At the r2SCAN+rVV10 level, the (013) facet of GaIn2Na in Pnma shows a work function of 3.90 eV.
At the DFT (r2SCAN) level, Ba4CaMg3 in Pmmm shows a magnetization M of 0.00 μB per atom.
At the DFT (PBEsol) level, Nb4CrSi3 in I4/mcm shows a computed Eg of 0.00 eV.
At the DFT (r2SCAN) level, the (201) surface of Sc3HfO4 in Cmmm (remark: perhaps lowered by a distortion) shows a surface formation energy of 0.84 J/m2.
At the DFT (r2SCAN) level, Al3Hf2Mo in Cmcm shows a cell volume per atom of 17.4 Å3/atom.
According to Ziman's formula (on r2SCAN's electron-phonon coupling, with PBEsol's spin-orbit correction), Ta3Mo in Cmmm has a (1/ρ)(dρ/dT) of the phonon-limited resistivity at 300 K in r2SCAN with any SOC correction of 0.356 % per K.
At the optB86b-vdW level, Sb2Te3 in C2/m shows a magnetization M of 0.00 μB per atom.
At the DFT (r2SCAN) level, Sc5SiTe4 in I4/m shows a formation enthalpy of -1.24 eV per atom.
According to G₀W₀@PBEsol, Al3Co4Fe in P4/mmm has a PBEsol+G0W0 quasiparticle lifetime of electrons 2 eV above the Fermi level of 4.0 fs, an electron λ_inel (2 eV, G₀W₀ on PBEsol) of 2.6 nm, an electron λ_inel (5 eV, G₀W₀ on PBEsol) of 1.5 nm, an inelastic lifetime τ of 2 eV holes from PBEsol-based G0W0 of 3.9 fs, an inelastic mean free path λh for holes at 2 eV from one-shot GW with a PBEsol starting point of 0.5 nm and a majority/minority spin ratio of the hot-electron mean free path at 2 eV from one-shot GW on top of PBEsol of 2.93.
At the DFT (r2SCAN) level, AlRh2Sr2 in C2/c shows a cell volume per atom of 23.1 Å3/atom.
At the r2SCAN, Reuss's bound at 300 K level, barium tetragermanate-type BaO9Si4 in P321 shows a BR (300 K, r2SCAN) of 118.0 GPa.
At the DFT (r2SCAN) level, the (110) facet of AlN2Zr4 in Cmcm shows a work function of 2.97 eV.
According to an independent-particle absorption spectrum (r2SCAN, shifted to HSE06's gap), BeCu2SiTe4 in I-4 has a computed offset of the absorption edge above Eg of 0.46 eV, a Δn at 589 nm of 0.021 and a n at 589 nm of 3.92.
At the r2SCAN+rVV10 level, CaGe2O5 in P-1 shows a cell volume per atom of 11.2 Å3/atom. Experiment gives it a volume of 11.35 Å³/atom (diffraction).
According to optB86b-vdW, As3Pb4 in R-3m has a magnetization M of 0.00 μB per atom.
According to r2SCAN+rVV10, from the optical spectrum, Ba2ZnIn3 in Cm has an intraband plasma energy ħω_p of 3.03 eV.
At the Boltzmann equation in r2SCAN+U level, bismuth iron molybdate in C2/c (remark: without scattering by spins) shows a κL,max/κL,min at 300 K from the r²SCAN+U phonon BTE of 1.73, a lattice thermal conductivity along the least conductive direction at 300 K (BTE, r2SCAN+U) of 1.12 W/m·K and a directionally averaged κL at 300 K (BTE, r2SCAN+U) of 1.51 W/m·K.
At the Boltzmann equation in r2SCAN+U, with Mg's mass set to 184 level, MgNi4O8 in R-3m (temperature: 300, mass of: Mg, mass: 184.0) (remark: without scattering by spins) shows a κ_lat,b(300 K) from r²SCAN+U BTE calculations with the mass of one atomic species changed of 25.25 W/m·K and a c-axis lattice thermal conductivity at 300 K from the Boltzmann transport equation in r2SCAN+U with the atomic mass of one element modified of 8.11 W/m·K.
According to r2SCAN+rVV10, the (001) facet of Ba2SrTe7Th in Imm2 (remark: may be polar) has a surface formation energy of 0.49 J/m2.
According to DFT (r2SCAN), the (211) facet of In2Pd in Fm-3m has a work function of 4.02 eV.
At the DFT (r2SCAN) level, Rb2CdGeTe4 in I-42m shows a cell volume per atom of 36.2 Å3/atom.
At the DFT (r2SCAN) level, Cd2SeTe in R3m shows a cell volume per atom of 32.0 Å3/atom.
According to DFT (r2SCAN), the (11-22) surface of Ta2Ni3Ga in P63/mmc has a work function of 4.51 eV.
At the Boltzmann equation in the hybrid HSE06 level, tetragonal cupric chromite in I41/amd (temperature: 300) (remark: without scattering by spins) shows a mean phonon thermal conductivity at 300 K from Boltzmann transport with the HSE06 hybrid functional of 7.12 W/m·K, a phonon thermal conductivity κph in the direction where it is lowest, from the Boltzmann equation with HSE06 at 300 K of 6.05 W/m·K and a ratio of κL along the most conductive direction to that along the least conductive at 300 K (Boltzmann transport, HSE06) of 1.27.
According to r2SCAN, at 300 K with vibrations, Cu2Ge2Y in I4/mmm has a phonon-corrected volume V at 300 K from the r2SCAN meta-GGA of 16.91 Å3/atom.
At the DFT (r2SCAN) level, B4Mn2V in Immm shows a calculated density of 5.94 g/cm3, a decomposition energy (negative if stable) of -13 meV atom⁻¹, a cohesive energy Ec of 5.76 eV per atom and a DOS at the Fermi level of 0.25 per eV per atom.
According to PBEsol, with HSE06's band energies, AgCd2InS4 in I-42m has an acoustic-mode share of the resistance to electron transport, to the nearest 5 percent of 5 %, a momentum relaxation time τm of electrons of 55 fs, a μn from full matrix elements, maximum over axes of 540 cm²/(V s), an absolute value of the Seebeck coefficient S at n = 10¹⁸ cm⁻³ (n-type, same model) of 230 μV K⁻¹, an n-type density-of-states effective mass from HSE06 bands of 0.17 m_0 and an in-plane (basal) mobility of electrons in a uniaxial crystal of 530 cm²/(V s).
According to DFT (r2SCAN), B6Fe20Nb3 in Fm-3m has a bulk modulus of 207 GPa.
At the the Boltzmann equation for a metal (r2SCAN, scaled by Ziman's formula, with PBEsol's spin-orbit correction) level, GeSbZr in P4/nmm shows a Ziman resistivity ρe-ph at T = 77 K (r²SCAN plus SOC correction, if any) of 3.68 uOhm cm.
At the PBE0 level, LiNbO3-type lithium metatantalate shows a cell volume per atom of 10.5 Å3/atom. As measured, it has a volume of 10.57 Å³/atom (293 K, diffraction).
According to DFT (r2SCAN), Sc3Cu4Ge4 in Immm (spin-orbit: if heavy) has an electrical resistivity due to phonon scattering at 300 K in the direction of highest conductivity (r²SCAN plus any spin-orbit coupling correction) of 13.91 uOhm cm, a ρ_max/ρ_min over directions (r2SCAN, SOC-corrected where applicable) of 2.55, a Ziman resistivity ρe-ph at T = 77 K (r²SCAN plus SOC correction, if any) of 2.90 uOhm cm, a (1/ρ)(dρ/dT) of the phonon-limited resistivity at 300 K in r2SCAN with any SOC correction of 0.367 % per K, a Drude relaxation time at 300 K (r2SCAN, with any spin-orbit correction) of 25.0 fs and a bare plasma frequency from the r2SCAN functional, after any correction for spin-orbit effects of 3.15 eV.
At the DFT (r2SCAN) level, NdMn2Si2 in I4/mmm shows a G of 69 GPa and an elastic modulus (E) of 165 GPa.